compound & space group & method & remark & V/N [Å³/atom] & measured \\
\hline
NaAg$_3$ZrSe$_4$ (sodium silver zirconium selenide) & P$\bar{4}$3m & r²SCAN+rVV10 & - & 27.3 & - \\
HfTi3Mn2 & P4/mmm & PBEsol & - & 14.8 & - \\
CdHgSSe & P3m1 & PBEsol & - & 26.9 & - \\
SSb$_4$Se$_3$Te$_4$ & P1 & HSE06 & doubtful: this method may have relaxed the cell to another structure than the given one & 32.6 & - \\
Ni$_2$Zr$_3$Ge$_4$ (nickel zirconium germanide) & C2/m & PET-OMat-S (machine-learned potential) & - & 16.7 & - \\
Al4ZrSiO10 & Amm2 & rigid-ion Morse (force field) & - & 10.2 & - \\
Y$_5$Sn$_3$ intermetallic & I4/mcm & SevenNet-l3i5 (machine-learned potential) & - & 28.3 & Y5Sn3 (P63/mcm): volume 28.03 Å³/atom (diffraction) \\
CaBi$_2$O$_6$ (calcium bismuth oxide) & P$\bar{3}$1m & r2SCAN & - & 14.8 & - \\